Task: estimate the PBEsol result for RuWMo₂ [Fm3̄m].
Answer: bulk modulus 296 GPa

Task: estimate the PBEsol result for B2 YZn [Pm3̄m].
Answer: bulk modulus 67 GPa
When it is measured, the bulk modulus is 64.2 GPa (single crystal, from single-crystal elastic constants).